Simulation summary

Br6 Hg1 Mg1 Rb2 (space group P4/m) / r2SCAN meta-GGA / computed band gap 1.4 eV
beryllium dichloride (BeCl₂) (space group I2₁3) / r²SCAN0 / computed band gap 9.2 eV
ReAlGe (space group I4mm) / HSE06 hybrid DFT / computed band gap 0.6 eV
Li4NF (space group P4/nbm) / HSE06 hybrid DFT / computed band gap 2.8 eV
LuAuSe2 (space group P21/c) / r²SCAN+rVV10 / computed band gap 1.8 eV
HgCoSe2 (space group I-42d) / HSE06 hybrid DFT / computed band gap 1.8 eV
K1 Rb1 S1 (space group Pnma) / HSEsol / computed band gap 3.3 eV
cobalt(II) antimonate (CoSb₂O₆) (space group P3̄1m) / r²SCAN+U / computed band gap 2.4 eV; vs lab value: CoSb2O6 (P42/mnm): optical gap 1.82 eV (powder, UV-visible spectroscopy)